Computed values

In the lab, KTiO(AsO4) (Pna21) shows a volume of 14.56 Å³/atom (diffraction). According to revPBE, KTiO(AsO4) (Pna2_1) has a V/N of 15.6 Å^3/atom.
When InCl (P213) is measured, the volume is 29.56 Å³/atom (diffraction). According to PBE, alpha-InCl has a V/N of 31.2 Å^3/atom.
At the r2SCAN level, CeRhIn5 (P4/mmm) shows a V/N of 23.6 Å^3/atom.
Measurements on NiSe2 (Pa-3) find a volume of 17.67 Å³/atom (diffraction). According to optB88-vdW, pyrite-type NiSe2 (Pa-3) has a V/N of 17.6 Å^3/atom.
When LaMg (Pm-3m) is measured, the volume is 31.05 Å³/atom (diffraction). According to vdW-DF3-opt2, B2 LaMg (Pm-3m) has a V/N of 30.3 Å^3/atom.
Measurements on CaPtO3 (Cmcm) find a volume of 11.40 Å³/atom (diffraction). At the PBEsol, at 300 K with vibrations, on the crystal relaxed again in that level, post-perovskite CaPtO3 shows a V/N of 11.4 Å^3/atom.
In the lab, Cs2TeBr6 (Fm-3m) shows a volume of 35.85 Å³/atom (diffraction). According to optB88-vdW, vacancy-ordered double perovskite Cs2TeBr6 has a V/N of 36.2 Å^3/atom.
When K2SiO3 (P21/c) is measured, the volume is 16.80 Å³/atom (diffraction). At the RPBE level, K2SiO3 (P2_1/c) (remark: it relaxed far from the starting structure) shows a V/N of 18.9 Å^3/atom.
When HfZn2 (Fd-3m) is measured, the volume is 16.34 Å³/atom (diffraction). According to PBEsol, cubic Laves phase HfZn2 has a V/N of 15.8 Å^3/atom.
Measurements on CuSO4·5H2O (P-1) find a volume of 8.55 Å³/atom (295 K, diffraction). According to vdW-DF-cx, CuSO4·5H2O (P-1) has a V/N of 8.6 Å^3/atom.
As measured, LiFePO4 (Pnma) has a volume of 10.40 Å³/atom (293 K, diffraction). According to BLYP, LiFePO4 (Pnma) has a V/N of 11.0 Å^3/atom.
When SnNb2O6 (C2/c) is measured, the volume is 12.87 Å³/atom (diffraction). According to LDA, SnNb2O6 (C2/c) has a V/N of 12.5 Å^3/atom.
At the r2SCANh level, OsAl2 (I4/mmm) shows a V/N of 13.7 Å^3/atom.
Experiment gives TaAl3 (I4/mmm) a volume of 15.75 Å³/atom (293 K, diffraction). At the PBE+D3 level, D022 TaAl3 shows a V/N of 15.4 Å^3/atom.
Experiment gives MgS (Fm-3m) a volume of 17.61 Å³/atom (diffraction). According to r2SCAN, zincblende MgS has a V/N of 22.6 Å^3/atom.
Experiment gives CsBi4Te6 (C2/m) a volume of 36.49 Å³/atom (293 K, diffraction). At the HSE06 level, CsBi4Te6 (C2/m) shows a V/N of 37.9 Å^3/atom.
At the r2SCANh level, ordered scheelite-type Bi3FeMo2O12 shows a V/N of 13.8 Å^3/atom.
In the lab, OsSb2 (Pnnm) shows a volume of 20.95 Å³/atom (diffraction). According to PBEsol, marcasite-type OsSb2 has a V/N of 21.3 Å^3/atom.
Experimentally, ScNi2 (Fd-3m) has a volume of 13.84 Å³/atom (diffraction). According to BEEF-vdW, cubic Laves phase ScNi2 has a V/N of 13.9 Å^3/atom.
Experimentally, BiMn2O5 (Pbam) has a volume of 11.59 Å³/atom (diffraction). At the rVV10 level, BiMn2O5 (Pbam) shows a V/N of 11.9 Å^3/atom.
Experimentally, Rb3Nb2AsSe11 (Cc) has a volume of 29.12 Å³/atom (diffraction). According to PBE0, Rb3Nb2AsSe11 (Cc) has a V/N of 31.3 Å^3/atom.
Experimentally, HoVO4 (I41/amd) has a volume of 12.98 Å³/atom (diffraction). According to PBEsol, zircon-type HoVO4 has a V/N of 13.0 Å^3/atom.
In experiments on CoTiO3 (R-3), the volume is 10.31 Å³/atom (diffraction). At the LAK level, CoTiO3 (R-3) shows a V/N of 10.5 Å^3/atom.
Measurements on LaInO3 (Pnma) find a volume of 13.97 Å³/atom (295 K, diffraction). According to r2SCAN0, orthorhombic LaInO3 (Pnma) has a V/N of 13.8 Å^3/atom.